Calculated properties

## NaSbTe2 (Fdd2, No. 43)
DFT-HSE06 results
theoretical density: 5.136 g/cm³
average nearest-neighbor distance: 2.909 Å
lab value: NaSbTe2 (cubic, Fm-3m): density = 5.24 g/cm³ (calculated from lattice parameters; quenched, metastable)

## NaBaLaBr6 (P3), +1% biaxial strain in the (0001) plane
DFT-r2SCAN results
volume per atom: 31.0 Å³/atom

## Ba2BiPbS6 (P4/mmm)
SCAN results
reflectivity R(λ = 589 nm): 24.57 %
refractive index at a wavelength of 589 nm: 2.392
k at 589 nm: 1.086
refractive index at a wavelength of 193 nm: 1.377
k at 193 nm: 1.673

## KU2Se6 (Immm, No. 71)
HISS results
calculated band-gap energy: 0.00 eV

## Li3BiO4 (I-43m, No. 217)
GW (G0W0@r²SCAN) results
calculated band-gap energy: 3.33 eV

## Mn5Ga2Si (I4/mmm, No. 139)
DFT-HSE06 results
formation energy from the elements: 0.00 eV/atom

## hexagonal gadolinium(III) oxide (P-3m1, No. 164), biaxially strained by +1.5% in the (10-10) plane
SOGGA11 results
magnetic moment: 2.80 μB per atom

## Pb4SnS3Se2 (I4/mmm, No. 139), +3.6% biaxial strain in (110), no Poisson relaxation
DFT-PBEsol results
E_strain: 27.93 meV per atom
mean in-plane stress σ∥ (positive = tensile): 4.225 GPa

## Zn5HgSe3Te3 (P3m1, No. 156)
Stillinger-Weber (force field) results
lowest zone-center optical phonon frequency (negative if imaginary): 27.62 cm⁻¹

## Ga4BPAs4 (Imm2, No. 44)
DFT-HSE06 results
calculated Eg^dir: 0.963 eV

## Hf2Sn3S2Se8 (P3m1), +3% biaxial strain in the (0001) plane
HSE06+D3 results
volume per atom: 26.7 Å³/atom

## Pb2Sn4CdHgTe8 (Fmmm, No. 69)
DFT-r2SCAN results
lattice constant a: 8.951 Å
lattice parameter b: 12.76 Å
c lattice constant: 17.88 Å
theoretical density: 7.232 g/cm³
average nearest-neighbor distance: 3.114 Å

## SnPTe3 (P21/m)
DFT-r2SCAN results
reflectivity R(λ = 589 nm): 52.08 %
refractive index at a wavelength of 589 nm: 3.765
k at 589 nm: 2.954
refractive index at a wavelength of 193 nm: 0.954
k at 193 nm: 1.990

## Pt2NiAgCu8 (P2/m, No. 10)
DFT-PBEsol results
formation energy from the elements: -0.03 eV/atom

## TiAu (Pm-3m, No. 221), constrained to the WAu lattice
DFT (LDA) results
average Fermi velocity: 2.695 10⁵ m/s
maximum local spin moment: 0.000 μB
lab value: unstrained TiAu (orthorhombic Pmma): ordered moment = 0.15 μB (for Ti, neutron diffraction)

## HfSnTe4 (P-3m1)
HSE12 results
D(E) averaged from about 0.4 eV below to about 0.4 eV above EF: 0.130 states/eV per atom

## Fe3As2O8 (P-1, No. 2), biaxially strained by -2% in the (001) plane
DFT-HSE06 results
maximum local spin moment: 3.535 μB
E_strain: 5.321 meV per atom
mean in-plane stress σ∥ (positive = tensile): -3.180 GPa

## copper germanium selenide (Cu2GeSe3) (Cm, No. 8)
PBEsol+D3(BJ) results
remark: doubtful: it includes the strain energy of another functional's geometry
formation energy from the elements: -0.10 eV/atom
lab value: Cu2GeSe3 (Cc): formation enthalpy = -0.3004 eV/atom (powder, 298 K, EMF with a solid Cu+ electrolyte)

## Mg2Sc2Au (I4/mmm, No. 139)
DFT-PBEsol results
c33: 74.76 GPa
c44: 49.70 GPa
Poisson's ratio from the Hill-averaged bulk and shear moduli: 0.265
speed of sound (longitudinal, polycrystalline): 4.465 km/s
transverse sound velocity vt of the polycrystalline aggregate: 2.526 km/s
θD from elastic constants: 302.0 K

## Pd2CuSn (P4/mmm)
DFT (LDA) results
K0: 183 GPa

## Hf4Mn (Ibam, No. 72)
PBEsol+DMFT results
max. long-lived d moment (PM state): 0.577 μB
largest unscreened (instantaneous) d-shell local moment: 2.041 μB
effective mass enhancement: 1.224

## WAsS5 (C2/c, No. 15), constrained to the WPS5 lattice
DFT-PBEsol results
D(E) averaged from about 0.4 eV below to about 0.4 eV above EF: 0.400 states/eV per atom

## spinel ZnGa2O4 (Fd-3m), -0.8% uniaxial strain along [001]
DFT (LDA) results
remark: doubtful
harmonic mean of the directional hole effective masses: 1.617 m_0

## ZrMnPd6 (P4/mmm)
DFT (LDA) results
D(E) averaged from about 0.2 eV below to about 0.2 eV above EF: 0.571 states/eV per atom
electron spin polarization in an energy window around EF: 6.66 %
maximum local spin moment: 3.698 μB